First-principles data

Compound	Space group	Case	Method	Atomic volume [Å3/atom]	experiment
BaSr2CaTe4	P2/m, No. 10	-	rMS-RPBEl	39.5	-
Cd6SeS3Te2	C2, No. 5	-	hybrid DFT (HSE06)	29.1	-
B2 titanium aluminide	-	-	HSEsol	15.5	-
orthorhombic-I zirconium dioxide	Pbca, No. 61	-	PET-OMat-S (machine-learned potential)	11.5	ZrO2 (P21/c): volume 11.73 Å³/atom (298 K, diffraction)
Cd4SSeTe2	I-42m, No. 121	-	Stillinger-Weber (force field)	29.9	-
TiPtAuCu	I-4m2, No. 119	-	hybrid DFT (HSE06)	14.8	-
RhZnCu4	F-43m	-	DFT (PBEsol)	12.3	-
YScZn2	Fm-3m, No. 225	-	DFT-LDA	19.1	-
Nb5Pb3	Cmmm	-	DFT (PBEsol)	19.8	-
BTe	R-3m	-	rVV10	21.2	-
BeHg3S2Se2	Fmm2, No. 42	+1% biaxial strain in the (001) plane	r2SCANh	24.0	-
InAlO2	Pna21, No. 33	-	DFT (PBEsol)	15.8	-
TiTaSi3C5	P3m1, No. 156	-	hybrid DFT (HSE06)	11.6	-
CsI3	R-3m	-	DFT-LDA	42.7	CsI3 (Pnma): volume 47.45 Å³/atom (diffraction)
HgAt	F-43m	-	LAK	52.2	-
InGa3PSb3	P3m1, No. 156	-1% uniaxial strain along [0001]	HSE12+SOC	27.8	-
21R-SiC	R3m	+2.4% uniaxial strain along [1-100]	DFT (r2SCAN)	10.5	unstrained SiC (P3m1): volume 10.34 Å³/atom (diffraction)
InBiSbTe	P-1	-	PET-OMat-S (machine-learned potential)	33.4	-
AlVO4	F-43m	at 3 GPa	MACE-MPA-0 (machine-learned potential)	21.2	-
AuAlS2	P63/mmc, No. 194	-	PBEsol+D3(BJ)	18.4	-
BaSr	Pm-3m	-	PET-OMAD-S (machine-learned potential)	55.4	-
zinc blende aluminum nitride	-	-	mBEEF	10.3	AlN (P63mc): volume 10.43 Å³/atom (diffraction)
Ni2Ag3	R-3m, No. 166	-	r2SCAN+rVV10	14.5	-
La2NSeF	C2/m, No. 12	-	PET-MAD-S 1.6 (machine-learned potential)	22.2	-